At the hybrid DFT (HSE06) level, KGaO2 (Pna2_1) (constrained to the KAlO2 lattice) shows a calculated minimum direct energy gap of 5.196 eV. According to MN12-SX, InGa2Al2P5 (Imm2) has a calculated minimum direct energy gap of 2.058 eV. At the hybrid DFT (HSE06) level, TiSnO4 (I-4m2) shows a calculated minimum direct energy gap of 4.322 eV. At the hybrid DFT (HSE06) level, Rb2NaInCl4 (P2/m) shows a calculated minimum direct energy gap of 4.056 eV. At the LAK level, Sn2CN4 (Aea2) shows a calculated minimum direct energy gap of 2.404 eV. At the DD-r²SCANH+SOC level, YGe2TaO8 (I-4m2) shows a calculated minimum direct energy gap of 6.531 eV. At the sX-LDA level, GaAl3N4 (P-4m2) (-1.2% biaxial strain in the (001) plane) shows a calculated minimum direct energy gap of 4.364 eV. Measurements on Al0.75Ga0.25N (alloy, wurtzite, P63mc) find a band gap of 5.25 eV (film, 300 K, deep-UV photoluminescence). According to r²SCAN+D3(BJ), ZnTe (P4_2/mnm) has a calculated minimum direct energy gap of 1.916 eV. Measurements on ZnTe (cubic, F-43m) find a band gap of 2.25 eV (300 K). At the HSE12s level, Bi2GeO5 (Cmc21) (-0.75% biaxial strain in the (100) plane) shows a calculated minimum direct energy gap of 4.090 eV. In experiments on Bi2GeO5 (orthorhombic, Cmc21), the optical gap is 3.35 eV (powder, nanostructure, from absorption edge near 370 nm, nanosheet microflowers, UV-vis diffuse reflectance). At the optB88-vdW level, AgCdPO4 (I-4) shows a calculated minimum direct energy gap of 1.611 eV. At the hybrid DFT (HSE06) level, Sr6SeTe5 (C2/m) shows a calculated minimum direct energy gap of 3.092 eV and a m_h* (harmonic average over directions) of 0.373 m_0. At the DFT (r2SCAN) level, KYIn2I5Cl (P1) shows a calculated minimum direct energy gap of 3.048 eV. At the r²SCAN-L level, Al4PAs2Sb (P-4m2) (constrained to the Ga4PAs2Sb lattice) shows a calculated minimum direct energy gap of 1.324 eV. At the M06 level, Mg2Al2S3Te2 (P-3m1) (-0.8% biaxial strain in the (0001) plane) shows a calculated minimum direct energy gap of 4.386 eV. At the GW (G0W0@r²SCAN) level, InAl3P2Sb2 (Cm) shows a calculated minimum direct energy gap of 1.903 eV. According to hybrid DFT (HSE06), Zn2Si2P3Sb (C2) (constrained to the Cd2Si2P3Sb lattice) has a calculated minimum direct energy gap of 1.429 eV.